DFT results

Calculations on ZrO2 [P42/nmc] (-3.6% biaxial strain in the (001) plane) with HSE06 yield a calculated minimum direct band gap of 6.113 eV. Experiment gives ZrO2 (tetragonal, P42/nmc) a smallest direct gap of 5.87 eV (film, nanostructure, 5 nm layers in Al2O3 nanolaminate, Al2O3 absorption subtracted, optical transmission and reflection). With PET-MAD-S 1.6 (machine-learned potential), we obtain for tetragonal In2S3 an average volume per atom of 23.9 Å3/atom. In the lab, it shows a volume of 23.49 Å³/atom (293 K, diffraction). Calculations on Cu2GaAlO4 [P2/m] with mBJ yield a calculated minimum direct band gap of 1.795 eV. Calculations on Mg2LaTaO6 [R-3] (+1% biaxial strain in the (0001) plane) with PBEsol (remark: doubtful) yield a directional harmonic mean hole mass ⟨1/mh*⟩⁻¹ of 1.422 m₀. Calculations on TiSiO4 [C2] (+4.5% uniaxial strain along [001]) with revPBE yield a strain energy per atom of 5.853 meV/atom and an axial stress under uniaxial loading (tensile positive) of 2.378 GPa. Calculations on Ni3Sn2Sb2 [C2/m] (-2% biaxial strain in the (100) plane) with PBEsol yield an a-axis lattice constant of 12.28 Å, a b of 3.938 Å, a c lattice constant of 5.203 Å, a theoretical density of 8.930 g/cc, an average nearest-neighbor distance ⟨dNN⟩ of 2.550 Å and a min. Sb–1NN distance of 2.572 Å. With optB86b-vdW, we obtain for Pb2HfTiO6 [P4/mmm] (at 9 GPa) (remark: doubtful) a conduction-band effective mass of 0.73 m₀. With PET-MAD-S 1.6 (machine-learned potential), we obtain for Ga2Al2P3As [Pm] (+2.4% uniaxial strain along [100]) an average volume per atom of 21.2 Å3/atom. With HSE06@PBE, we obtain for GaAl2N3 [P-3m1] (+2.4% biaxial strain in the (0001) plane, other dimensions held) a calculated minimum direct band gap of 3.508 eV. When GaAl2N3 (alloy, P63mc) is measured, the band gap is 4.87 eV (film, optical transmittance and reflectance). With PBEsol, we obtain for Al4SbP3 [P-43m] (-1% uniaxial strain along [001]) a theoretical density of 2.990 g/cc, an average nearest-neighbor distance ⟨dNN⟩ of 2.422 Å, a min. Sb–1NN distance of 2.570 Å, a maximum distance from Sb to its first-shell neighbors of 2.570 Å and an average Poisson strain of 0.342 %. Calculations on a two-dimensional (2D) nanosheet of AlIn4GaTe3Se3 with r2SCAN yield a directional harmonic mean hole mass ⟨1/mh*⟩⁻¹ of 2.730 m₀. Calculations on ordered Cs0.5Rb0.5H [P4/mmm] with PBE+SOC yield a conduction-band effective mass of 0.45 m₀.